Simulation summary

- ordered W0.5Mo0.5Se2 in No. 51: DD-RSH-CAM with spin-orbit coupling computed band gap 1.31 eV; vs measured: W0.5Mo0.5Se2 (monolayer, P63/mmc): optical gap = 1.65 eV (monolayer, 12 K, photoluminescence)
- BO6SbTe in No. 159: r2SCAN+rVV10 magnetization M 0.00 μ_B/atom
- Ba2Zn5O7 in Pmn21: DFT (r2SCAN) (remark: without LO-TO splitting) top zone-centre optical mode 663 1/cm
- CaCu2Al in R-3m, (0001) surface: DFT (r2SCAN) surface energy σ 1.06 J/m²
- Ca8Mg2NiPt in No. 89: r2SCAN, from the optical spectrum intraband plasma energy ħω_p 3.82 eV
- AlMg6Na3O24P6 in No. 167: DFT (r2SCAN) computed band gap 5.81 eV
- SmHfZr4GeNbO16 in P2221, temperature: 300: Boltzmann equation in r2SCAN mean phonon Γ/ω at 300 K (r2SCAN BTE) 3.76 %, relative coherence contribution to the lattice thermal conductivity at 300 K (BTE, r2SCAN) 54.12 %
- Cd2O6SnTi in No. 14, (11-2) surface plane: DFT (r2SCAN) surface energy σ 1.20 J/m²
- BiMg2O6Sb in No. 146, gap: HSE06: r2SCAN with the gap of HSE06, with independent particles largest principal refractive index in the long-wavelength limit 2.06, effective single-oscillator energy 8.4 eV
- Al3AsBi3In in No. 160: Meep, on r2SCAN wire-grid polarizer extinction ratio at 365 nm 54.3 dB, wire-grid transmittance T at λ = 365 nm 56 %
- LiBi3 in P4/mmm: r2SCAN+rVV10 shear modulus μ 13 GPa, Young modulus 36 GPa
- BiInWO6 in Pna21: Meep, on r2SCAN with the gap of HSE06 wire-grid polarizer extinction ratio at 248 nm 26.8 dB, wire-grid transmittance T at λ = 248 nm 46 %
- LuSe2S in Cmcm: r2SCAN+rVV10, from the Fermi surface ⟨ω_p⟩ 7.26 eV
- La2O4TeTh in No. 123, (102) surface plane: r2SCAN+rVV10 ionization potential 3.62 eV
- Hg2GeTe4 in I-4, (001) surface: r2SCAN+rVV10 surface energy σ 0.33 J/m²
- KTe6YZr2 in No. 162: hybrid DFT (HSE06) computed direct band gap 1.40 eV, computed electronic band gap E_g with SOC included 0.47 eV